DFT (PBEsol) gives Zr3WO8 (P1) a volume per atom of 11.3 Å³/atom.
HISS gives InAl₃Sb₄ (Pmm2) a volume per atom of 30.2 Å³/atom.
hybrid DFT (HSE06) gives RbAgNa₂SeS (Imm2) a volume per atom of 26.8 Å³/atom.
DFT (PBEsol) gives CuInSn (R-3m) a volume per atom of 21.0 Å³/atom.
DFT (r2SCAN) gives BaCa₄Te₅ (C2/m) ((001)-plane biaxial strain: -4.5%) a volume per atom of 32.7 Å³/atom.
hybrid DFT (HSE06) predicts that Co₃Ni (Pm3̄m) (under 4.5 GPa pressure) has a volume per atom of 10.8 Å³/atom.
HISS gives Ca2ZnAl6 (C2/m) a volume per atom of 20.2 Å³/atom.
DFT (r2SCAN) predicts that cubic inverse perovskite Sr₃SiO has a volume per atom of 25.6 Å³/atom. Experiment gives Sr3SiO (Pnma) a volume of 25.54 Å³/atom (diffraction).
HSEsol predicts that Nb₂Zn (P4/nmm) has a volume per atom of 16.6 Å³/atom.
DFT (PBEsol) predicts that BaSn2 (P63/mmc) has a volume per atom of 34.6 Å³/atom. In the lab, BaSn2 (P-3m1) shows a volume of 34.65 Å³/atom (293 K, diffraction).
hybrid DFT (HSE06) predicts that SrIrO3 (Imma) has a volume per atom of 12.1 Å³/atom.
DFT (PBEsol) gives Ga₄AlP₂Bi₃ (R3m) a volume per atom of 26.8 Å³/atom.
DFT (PBEsol) gives zinc-blende BP (F-43m) (-0.8% uniaxial strain along [001]) a volume per atom of 11.5 Å³/atom. As measured, unstrained BP (F-43m) has a volume of 11.68 Å³/atom (diffraction).
MACE-MPA-0 (machine-learned potential) gives Mg4Cd2TeSe5 (P1) (+2% uniaxial strain along [001]) a volume per atom of 29.4 Å³/atom.
DFT (PBEsol) gives NaCuC2 (P4/mmm) (-1% uniaxial strain along [100]) a volume per atom of 16.8 Å³/atom.
PET-OMat-S+D3(BJ) (machine-learned potential) gives NSe₂O (P1̄) (under 0.5 GPa pressure) a volume per atom of 17.5 Å³/atom.
HSEsol predicts that TiIrCu (Cmcm) (at 2.5 GPa) has a volume per atom of 13.5 Å³/atom.
hybrid DFT (HSE06) gives SrRu₃Ga₂ (P6/mmm) (remark: doubtful) a volume per atom of 17.9 Å³/atom.
DFT (LDA) gives Ba₂SrAs₂ (P3̄m1) ((0001)-plane biaxial strain: -1.5%) a volume per atom of 33.4 Å³/atom.
BLYP predicts that Ba3Mg3AsP2H3 (R3) has a volume per atom of 23.4 Å³/atom.
PET-MAD-S 1.6 (machine-learned potential) gives zinc blende ZnS (F4̄3m) ([001] axis strained uniaxially by -1%) a volume per atom of 19.5 Å³/atom. Experimentally, unstrained ZnS (F-43m) has a volume of 20.51 Å³/atom (diffraction).
PET-OMAD-S+D3(BJ) (machine-learned potential) predicts that GaBNAs (P-6m2) (-0.5% biaxial strain in the (0001) plane) has a volume per atom of 15.0 Å³/atom.
DFT (PBEsol) predicts that ThSi2-type yttrium disilicide ((001)-plane biaxial strain: +1.5%) has a volume per atom of 18.9 Å³/atom. Experimentally, unstrained YSi2 (P6/mmm) has a volume of 17.71 Å³/atom (diffraction).
B1WC gives MgSO4 (I-4) (+1% uniaxial strain along [001]) a volume per atom of 17.7 Å³/atom. In experiments on unstrained MgSO4 (Pnma), the volume is 11.35 Å³/atom (diffraction).
SevenNet-0 (machine-learned potential) gives CuAlSn2O6 (R3) (at 16 GPa) a volume per atom of 10.3 Å³/atom.
HSE06+D3(BJ) predicts that Y₃C₂ (R3̄m) has a volume per atom of 20.4 Å³/atom.
SevenNet-0 (machine-learned potential) gives Ca2GeO4 (Pbam) a volume per atom of 12.3 Å³/atom. As measured, Ca2GeO4 (Pnma) has a volume of 14.46 Å³/atom (295 K, diffraction).
PET-MAD-S 1.6 (machine-learned potential) predicts that Al2AsSb (R3m) (-0.5% uniaxial strain along [11-20]) has a volume per atom of 26.1 Å³/atom.
PET-MAD-S 1.6 (machine-learned potential) predicts that Sr₂Au₄ZnAgAl₄ (C2/m) (under 1 GPa pressure) has a volume per atom of 20.6 Å³/atom.
SG4 predicts that FrCdCl3 (Pm-3m) has a volume per atom of 28.8 Å³/atom.
optB88-vdW predicts that K2TlAsCl6 (R3) (+0.8% biaxial strain in the (11-20) plane) has a volume per atom of 31.5 Å³/atom.
DFT (r2SCAN) gives NbMo₂ (Fd3̄m) a volume per atom of 17.1 Å³/atom.